DFT results

When NiVSi (space group #216) is calculated with rSCAN, the net magnetization is 0.33 μ_B/atom.
We ran PBEsol on CaRuO2Se (space group P4/mmm) (remark: doubtful) and found that its net magnetization is 0.06 μ_B/atom.
When TaPb$_2$FeO$_6$ (space group #225) is calculated with LDA (VWN)+U (remark: doubtful), the net magnetization is 0.50 μ_B/atom.
We ran PBE+U on CoCs$_3$Ge$_2$O$_7$ (space group #15) and found that its net magnetization is 0.31 μ_B/atom.
When a free-standing 2D crystal of NiMnCl$_4$ is calculated with PBEsol, the net magnetization is 1.17 μ_B/atom.
When RuZrPb$_2$O$_6$ (space group #225) (using the Ba$_2$ZrRuO$_6$ cell parameters) is calculated with SCAN, the net magnetization is 0.00 μ_B/atom.
When Heusler FeCo2In (space group Fm-3m) (at 3 GPa) is calculated with PBE, the net magnetization is 1.28 μ_B/atom.
When ordered MnGa$_{0.5}$Al$_{0.5}$Sn (space group #99) (FM ordering) is calculated with LAK, the net magnetization is 1.03 μ_B/atom.
We ran PBE+U on CaFe3Cr4O12 (space group Im-3) and found that its net magnetization is 0.20 μ_B/atom.
We ran revPBE on MnInF$_4$ (space group #215) and found that its net magnetization is 0.00 μ_B/atom.
We ran vdW-DF-C09 on NiPtCoMn (space group #47) and found that its net magnetization is 1.03 μ_B/atom.
We ran PBE+U on GaFeSr$_2$O$_5$ (space group #69) and found that its net magnetization is 0.00 μ_B/atom.
In the lab, unstrained Fe4MnB2P (alloy, tetragonal Cr5B3 type, I4/mcm) shows a saturation moment per atom of 0.9387 μB (5 K, SQUID magnetometry). When Fe$_4$MnB$_2$P (space group #140) (biaxially strained by -4.5% in the (100) plane, cell otherwise fixed) is calculated with PBEsol (remark: doubtful), the net magnetization is 0.73 μ_B/atom.
When rutile VO$_2$ (space group #136) ((100) biaxial strain, ε = -0.8%) is calculated with r2SCAN, the net magnetization is 0.33 μ_B/atom.
Experiment gives PtFe (L1_0, P4/mmm) a saturation moment per atom of 1.7 μB (approximate value, magnetometry). We ran r2SCAN on PtFe (space group #221) (remark: not the ground state) and found that its net magnetization is 1.81 μ_B/atom.
We ran r2SCAN+rVV10 on RhCo (space group #156) (using the CoFe cell parameters) and found that its net magnetization is 1.06 μ_B/atom.
We ran LAK on CrF2 (space group P21/c) (+0.75% uniaxial strain along [100]) and found that its net magnetization is 1.33 μ_B/atom.
We ran PBE on Rh$_5$V$_2$Ta$_3$B$_5$ (space group #59) and found that its net magnetization is 0.00 μ_B/atom.
We ran PBE on PdCoLaSi$_2$ (space group #119) and found that its net magnetization is 0.23 μ_B/atom.
We ran PBE on VTiHfN$_3$ (space group #12) (remark: doubtful) and found that its net magnetization is 0.09 μ_B/atom.
We ran PBE on V2FeNiSb8 (space group P2/m) and found that its net magnetization is 0.00 μ_B/atom.
When TaTiPb$_2$O$_6$ (space group #123) (uniaxial strain ∥ [110]: +1.6%) is calculated with SCAN (remark: doubtful), the net magnetization is 0.07 μ_B/atom.
When VSc$_7$ (space group #187) is calculated with PBEsol, the net magnetization is 0.21 μ_B/atom.
We ran PBEsol on FeB$_2$N$_3$ (space group #155) (ferromagnetic (10-10) sheets with alternating magnetization) and found that its net magnetization is 0.00 μ_B/atom.
We ran PBEsol on Fe$_6$ZrSi$_6$ (space group #191) and found that its net magnetization is 0.00 μ_B/atom.
We ran PBEsol on Ni$_3$Pt$_2$Fe$_4$Mn (space group #6) and found that its net magnetization is 1.70 μ_B/atom.
Experiment gives unstrained Fe2MnSi (Fm-3m) a saturation moment per atom of 0.625 μB (isothermal magnetization at 100 K). We ran RPBE on Fe$_2$MnSi (space group #225) (uniaxial strain ∥ [111]: +2.4%) and found that its net magnetization is 0.75 μ_B/atom.
When NiCo$_5$Ge$_3$Si$_3$ (space group #44) is calculated with PBEsol, the net magnetization is 0.19 μ_B/atom.
When orthorhombic VCrO$_4$ (space group #63) (uniaxial strain ∥ [001]: -0.5%) is calculated with PW91, the net magnetization is 0.50 μ_B/atom.
We ran r2SCAN on Sr2MnSi2O7 (space group P-421m) and found that its net magnetization is 0.00 μ_B/atom.
When MoReSe4 (space group P-6m2) is calculated with LDA, the net magnetization is 0.04 μ_B/atom.
When HgMnSe$_2$ (space group #8) (uniaxial strain ∥ [001]: +1%) is calculated with PBE, the net magnetization is 0.00 μ_B/atom.